| Formula | Symmetry | System | Theory | Result | observed |
|---|---|---|---|---|---|
| NdMn$_{2}$Si$_{2}$ | I4/mmm | - | GGA-PBEsol | cell length a 3.874 angstrom; c-axis length 10.46 angstrom | a = 4.011, c = 10.552 Å (diffraction) |
| cubic BaTiO$_{3}$ | Pm$\bar{3}$m | - | GGA-PBE | largest normal-mode wavenumber at the simulation cell's Brillouin-zone center 716.9 cm⁻¹ | - |
| α-Sn | Fd$\bar{3}$m | - | GGA-PBE | volume per atom 36.8 Å^3/atom | volume 34.19 Å³/atom (diffraction) |
| ZnGeN2 | R-3m | neutral Zn vacancy, 28-atom cell, from the pure elements | r²SCAN | ΔE$_{f}$ 2.61 eV | - |